DFT results

Crystal & Symmetry & System & observed & Method & Remark & Theoretical energy gap [eV] \\
\hline
PbCoF4 & C2/m & - & - & GGA-PBEsol & doubtful: two programs disagree under PBEsol & 0.5 \\
B19 MoPt & - & -1% strain applied along the [100] axis & - & HSE & - & 0.0 \\
YOs2 & Fd-3m & - & YOs2 (C14, P63/mmc): band gap 0 eV (a metal, no gap) & PBEsol+SOC & - & 0.0 \\
In3GaSe3S & Cm & -2% biaxial strain in the (100) plane & - & r2SCAN0 & - & 2.7 \\
InFeRh4Al2 & P4/mmm & - & - & optB88-vdW & not the ground state & 0.0 \\
AlB2-type TiB2 & - & +1.2% strain applied along the [11-20] axis & unstrained TiB2 (P6/mmm): band gap 0 eV (a metal, no gap) & HSE & - & 0.0 \\
Cu2CaGeSe4 & I-42m & - & - & HSE & - & 1.8 \\
Mg2SnSiAs4 & I-4 & (100) biaxial strain, ε∥ = +2%, ε⊥ = 0 & - & BLYP+D3(BJ) & - & 0.9 \\
RuNi3Cu4 & Cmm2 & - & - & vdW-DF-C09 & - & 0.0 \\
Au2Al & P63/mmc & - & Au2Al (phase not stated): band gap 0 eV (metallic, no gap) & sX-LDA & - & 0.0 \\
TiPdNiGa & F-43m & - & - & HSE & - & 0.0 \\
NiNbO3 & R-3c & - & - & HSE & - & 0.0 \\
Ti7C2N5 & C2/m & - & - & GGA-PBEsol & - & 0.0 \\
NbNiGe & Pnma & +2% biaxial strain in the (001) plane, other dimensions held & - & r²SCAN & - & 0.0 \\
MgTiS3 & C2/c & using the MgSiS3 cell parameters & - & SCAN & - & 1.5 \\
ZrTaCr2C4 & R-3m & - & - & PBEsol+DMFT & - & 0.0 \\
Sr2Pt3ZnSb4 & P-4m2 & - & - & HSE & - & 0.0 \\
ordered Ge1.5Si0.5C & Cm & P = 5 GPa & - & r²SCAN & - & 0.0 \\
Pd6NiAu & P4/mmm & nonmagnetic calculation & - & WC & - & 0.0 \\
ZnSe & P63/mmc & - & ZnSe (cubic, F-43m): band gap 2.67 eV (300 K) & LDA & - & 0.0 \\
BaLi2GeSSe3 & P1 & - & - & GW (G0W0@r2SCAN) & - & 3.2 \\
Zn4Cd6SeSTe8 & P1 & +0.5% biaxial strain in the (001) plane & - & sX-LDA & - & 1.3 \\
BeCd2Te2Se & Cm & - & - & HSE12 & - & 1.9 \\
C32H30O8S2 & P-1 & - & - & M05-2X & - & 3.3 \\
Ti3Te4 & P63/m & using the Sb3Te4 cell parameters & - & HSE & - & 0.0 \\
CaGa2AsPO7 & R3 & - & - & LDA & - & 3.4 \\
Nb2WVS8 & Cmmm & - & - & HSE & - & 0.0 \\
Na2ScTiO4 & P2/m & +1.6% (001) biaxial strain & - & PBEsol+DMFT & - & 0.6 \\
Fe2Pt2Pd5 & C2/m & spins alternating (010) planes & - & GGA-PBEsol & - & 0.0 \\
4H-Ge & - & +2% strain applied along the [0001] axis & - & GFN1-xTB (tight binding) & - & 0.0 \\
ordered HgS0.6Se0.4 & Cm & +2.4% strain along the [010] axis, no transverse cell relaxation & - & r²SCAN & - & 0.0 \\
CdBr2 & I-42d & - & CdBr2 (R-3m): optical gap 4.96 eV (lowest exciton absorption band) & QSGW & - & 5.6 \\